With DFT-LDA, we obtain for a (112̄0)-oriented rhombohedral PbSnSeTe surface (space group R3m, no. 160) (film 4.5 angstroms in thickness) (remark: doubtful: it includes the strain energy of another functional's geometry) a surface energy σ of 0.37 J/m².
With DFT (PBE), we obtain for a (112̄0)-oriented hexagonal ordered Hf₀.₅Zr₀.₅N surface (space group P6̄m2, no. 187) (film 4.7 angstroms in thickness) an electron work function of 3.63 eV.
With PBE+D3(BJ), we obtain for Al substituting for Sn (site 2 of 2) in ZrSn2SSe5 (space group P3m1) (1 in 8) (remark: doubtful) a total spin magnetic moment of the cell of 0.298 Bohr magnetons and a maximum spin magnetic moment on a single atom of 0.018 Bohr magnetons.
With DFT-LDA, we obtain for a 2D slab of monoclinic NaLiNb₂Br₁₂ (space group Pc, no. 7) (2-layer) (remark: doubtful) an EA of 5.37 eV.
With optB86b-vdW, we obtain for a (112̄0)-oriented wurtzite InN surface (film 9.0 angstroms in thickness) (remark: doubtful: it includes the strain energy of another functional's geometry) a surface energy σ of 1.53 J/m².
Calculations on a 2D slab of rhombohedral SbBiSeTe₂ (space group R3m, no. 160) (3-layer) with HSE06@PBE yield a computed bandgap of 0.49 eV.
As measured, bulk SiO2 (P42/mnm) has an optical gap of 8.75 eV (single crystal, 290 K, optical absorption threshold). Calculations on a (0001)-oriented α-quartz SiO₂ surface (film 9.2 angstroms in thickness) with HSE06@PBE yield a computed minimum vertical band gap of 5.537 eV.
Calculations on a (001)-oriented monoclinic MnFeGe₂ surface (space group P2₁, no. 4) (film 14.1 angstroms in thickness) with PET-OMat-S (machine-learned potential) yield a surface energy σ of 1.39 J/m².
Calculations on Ga2Al2AsP3 (space group Fmm2) with DFT (PBE) yield a mean P–neighbor distance (4 nearest neighbors) of 2.392 angstrom.
Calculations on a neutral Zn interstitial in MnZnS2 (space group Cm) (32-atom cell) with DFT (PBE) yield a max. displacement of host atoms of 2.896 angstrom.
With PBE+D3(BJ), we obtain for trigonal GeSSe (space group P3m1, no. 156) an atomic volume of 20.7 Å^3/atom.
With DFT (PBEsol), we obtain for a (001)-oriented beta-FeB surface (space group Pnma, no. 62) (film 4.0 angstroms in thickness) a magnetic moment per atom of 0.99 Bohr magnetons per atom.
With rev-vdW-DF2, we obtain for hexagonal ordered W₀.₂₅Mo₀.₇₅Te₂ (space group P6̄m2, no. 187) a computed max. energy gap near E_F of 0.709 eV and a computed energy separation between the highest filled and lowest empty states of 0.709 eV.
Experimentally, Nb2C (β) has a formation enthalpy of -195 kJ/mol (298.15 K). With DFT (PBEsol), we obtain for alpha-Nb₂C (space group Pnma, no. 62) an E_f of -0.57 eV atom⁻¹.
With HSE06@PBE, we obtain for a (112̄0)-oriented rhombohedral GeSnSTe surface (space group R3m, no. 160) (film 6.3 angstroms in thickness) a computed minimum vertical band gap of 1.377 eV.
With SevenNet-0 (machine-learned potential), we obtain for a neutral Zr vacancy in ZrN (space group P63/mmc) (36-atom cell, Zr-rich) a ΔE_f of 3.77 eV.